Calculated properties

According to PBEsol, wurtzite zinc monoxide (space group P6₃mc) has an a-axis length of 3.231 Å, a c lattice constant of 5.215 Å, a density of 5.731 g/cc, an average nearest-neighbor distance of 1.969 Å and an average nearest-neighbor distance around O (CN = 4) of 1.971 Å. In the lab, it shows a = 3.249, c = 5.205 Å (hexagonal) and a density of 5.6 g/cm³ (zincite).

At the PBE level, ordered W₀.₅Mo₀.₅N (space group P3m1) shows an a-axis length of 5.749 Å and a c lattice constant of 5.713 Å.

According to PBE, M'-yttrium orthotantalate has an a-axis length of 5.145 Å, a unit-cell parameter b of 5.536 Å, a c lattice constant of 5.333 Å, a density of 7.347 g/cc, an average nearest-neighbor distance of 1.987 Å and a ∠(a, c) of the conventional cell of 96.45 deg. In experiments on YTaO4 (P2/c), a = 5.295, b = 5.46, c = 5.108 Å (M' monoclinic, 300 K, P2/a setting, powder XRD, on the paper's own axes). In experiments on YTaO4 (M' monoclinic, P2/c), the density is 7.55 g/cm³ (lightly doped phosphor).

According to PBE, Mg_Si (site 4 of 5) in Ge₅Si₉ (space group C2) (11.1% Mg doping) has an a-axis length of 12.47 Å, a unit-cell parameter b of 5.717 Å, a c lattice constant of 8.877 Å, a mean distance between the dopant and its 4 nearest neighbours of 2.609 Å and a volume change per atom of 3.648 %.

According to PBE, Ga_Fe in FeCoSi₄ (space group R3̄m) (1 out of 4) has an a-axis length of 3.839 Å, a c lattice constant of 18.78 Å and a volume change per atom of 3.097 %.

According to PBEsol, Al₂PBi (space group R3̄m) (-1.2% biaxial strain in the (0001) plane) has an a-axis length of 3.646 Å and a c lattice constant of 21.12 Å.

At the r2SCAN level, TiNbCN (space group P1̄) shows an a-axis length of 3.084 Å, a unit-cell parameter b of 5.344 Å and a c lattice constant of 5.373 Å.

At the PBE level, NbMoCN (space group P63mc) shows an a-axis length of 2.927 Å and a c lattice constant of 11.54 Å.

According to r2SCAN, WTiGe₂ (space group Pmm2) has an a-axis length of 3.129 Å, a unit-cell parameter b of 4.078 Å and a c lattice constant of 4.910 Å.

According to PBE, 6H-zinc monosulfide has an a-axis length of 3.848 Å and a c lattice constant of 18.88 Å. Measurements on it find a = 3.82, c = 18.72 Å (6H).

At the PBE level, WNbSi₄ (space group C2/m) shows an a-axis length of 8.666 Å, a unit-cell parameter b of 3.257 Å and a c lattice constant of 6.513 Å.

At the PBEsol level, ZrGaH₃ (space group Cmcm) shows an a-axis length of 3.511 Å, a unit-cell parameter b of 10.66 Å, a c lattice constant of 5.419 Å, a density of 5.369 g/cc, an average nearest-neighbor distance of 1.877 Å and a minimum atomic pair distance r_min of 1.806 Å.

At the r2SCAN level, HfZr2TiN4 (space group P4/mmm) shows an a-axis length of 4.500 Å and a c lattice constant of 4.500 Å.

According to PBEsol, Cu₃Pt (space group Pm3̄m) has an a-axis length of 3.669 Å. Experimentally, it has a = 3.717 Å (cubic).

According to PBE+D3(BJ), Hf₃S₅Se (space group Cm) has an a-axis length of 13.22 Å, a unit-cell parameter b of 3.625 Å, a c lattice constant of 8.560 Å, a density of 6.481 g/cc, an average nearest-neighbor distance of 2.546 Å and a ∠(a, c) of the conventional cell of 104.6 deg.

At the PBEsol level, a (100)-oriented slab of Co₄Pd₃ (~10 Å thick ({211} of the parent cubic lattice)) shows an a-axis length of 2.627 Å, a unit-cell parameter b of 6.366 Å, an average nearest-neighbor distance of 2.460 Å and a distance between the outermost atomic planes of 9.906 Å.